{"compound": "ordered NiSb0.5As0.5(11-20) slab", "space_group": "P-6m2, #187", "system": "slab thickness = 9.4 Å", "method": "LDA", "density of states within about 0.2 eV of the Fermi level [states/eV per atom]": 0.632}
{"compound": "Mo", "space_group": "Im-3m", "system": "(110) surface, 11.0 Å film", "measured": "work function 4.95 eV ((110) face)", "method": "optB88-vdW", "work function [eV]": 4.77}
{"compound": "MgSiO3", "space_group": "C2/m, #12", "system": "neutral point defect V_{O} (next to 1 Si), 30 atoms per supercell", "method": "PBEsol", "largest shift of a host atom [Å]": 0.163}
{"compound": "bcc Fe(0 0 1) slab", "system": "slab thickness = 12.9 Å", "measured": "Fe (Im-3m): mean surface energy 1.95 J/m² (in ultra high vacuum or helium)", "method": "PBEsol", "surface energy [J/m2]": 2.98}
{"compound": "NiCo3Si8", "space_group": "Pm-3m, #221", "method": "PBEsol", "density of states within about 0.4 eV of the Fermi level [states/eV per atom]": 0.280}
{"compound": "Sn2KAsBr2(11-20) slab", "space_group": "P-6m2, #187", "system": "slab thickness = 8.3 Å", "method": "MACE-MPA-0 (machine-learned potential)", "surface energy [J/m2]": 0.22}
{"compound": "MoW2Si6(0 0 1) slab", "space_group": "C222, #21", "system": "slab thickness = 13.3 Å", "method": "r²SCAN", "remark": "doubtful: it includes the strain energy of another functional's geometry", "surface energy [J/m2]": 2.12}
{"compound": "ordered Sr1.5Ca0.5ZnWO6", "space_group": "P1, #1", "method": "vdW-DF-C09", "volume [Å³/atom]": 12.3}